Calculations on trigonal In$_{6}$P$_{4}$AsSb in P3m1, no. 156 with HISS yield an atomic volume of 27 Å³ per atom. With GGA-PBEsol, we obtain for tetragonal GeSi$_{3}$C$_{4}$ in P-4m2, no. 115 (uniaxial strain ∥ [001]: -1.5%) an atomic volume of 11 Å³ per atom. Calculations on YHfInAl in P4mm with HSE yield an atomic volume of 22 Å³ per atom. With GGA-PBEsol, we obtain for rhombohedral AgSnP in R3m, no. 160 an atomic volume of 26 Å³ per atom. Calculations on wurtzite BeTe in P6$_{3}$mc, no. 186 ((11-20)-plane biaxial strain: +0.75%) with GGA-PBEsol yield an atomic volume of 22 Å³ per atom. In the lab, ScAlO3 (Pnma) shows a volume of 9.30 Å³/atom (293 K, diffraction). Calculations on monoclinic ScAlO$_{3}$ in P2$_{1}$/m, no. 11 with LDA yield an atomic volume of 11 Å³ per atom. Experiment gives ZnS (R3m) a volume of 19.85 Å³/atom (15-layer polytype, diffraction). Calculations on 15R-ZnS in R3m with r²SCAN yield an atomic volume of 20 Å³ per atom. With PET-OMat-S (machine-learned potential), we obtain for In3Al4P6As in R3m an atomic volume of 24 Å³ per atom. With TM, we obtain for Sr2AgAuO4 in C2/m an atomic volume of 16 Å³ per atom. With GGA-PBEsol, we obtain for rhombohedral In$_{7}$NAs$_{6}$ in R3m, no. 160 an atomic volume of 26 Å³ per atom. With GGA-PBEsol, we obtain for zinc-blende MnN in F-43m an atomic volume of 9 Å³ per atom. With HISS, we obtain for rhombohedral In$_{3}$Al$_{2}$P$_{2}$Sb$_{3}$ in R3m, no. 160 an atomic volume of 28 Å³ per atom. With PET-OMat-S (machine-learned potential), we obtain for triclinic YLu$_{3}$S$_{8}$ in P1, no. 1 an atomic volume of 22 Å³ per atom. With vdW-DF3-opt2, we obtain for AlBNP in P3m1 (-0.75% biaxial strain in the (0001) plane) an atomic volume of 11 Å³ per atom. With rVV10, we obtain for trigonal HfZrS$_{3}$Te in P3m1, no. 156 an atomic volume of 25 Å³ per atom. With r²SCAN, we obtain for orthorhombic FrCs$_{3}$Cl$_{4}$ in Cmmm, no. 65 an atomic volume of 44 Å³ per atom. With GGA-PBEsol, we obtain for hexagonal Ta$_{5}$As$_{2}$P$_{3}$ in P-6m2, no. 187 an atomic volume of 16 Å³ per atom. Calculations on Ge4SSe3 in R-3m with PET-MAD-S 1.6 (machine-learned potential) yield an atomic volume of 22 Å³ per atom. Calculations on hexagonal IrAl$_{6}$Si$_{2}$ in P-62m, no. 189 with MS-B86bl yield an atomic volume of 16 Å³ per atom. With LDA, we obtain for tetragonal Pt$_{5}$Au in P4/mmm, no. 123 an atomic volume of 15 Å³ per atom. Experiment gives SrC2 (I4/mmm) a volume of 19.09 Å³/atom (diffraction). Calculations on tetragonal SrC$_{2}$ in P4$_{2}$/mnm, no. 136 with r2SCAN+rVV10 yield an atomic volume of 20 Å³ per atom. Calculations on CGe2Si5 in P3m1 with PET-OMat-S (machine-learned potential) yield an atomic volume of 19 Å³ per atom. With LDA, we obtain for Ag5Au in Pmmm an atomic volume of 16 Å³ per atom. Calculations on monoclinic RbTlS$_{5}$ in Cm, no. 8 with GGA-PBEsol yield an atomic volume of 27 Å³ per atom.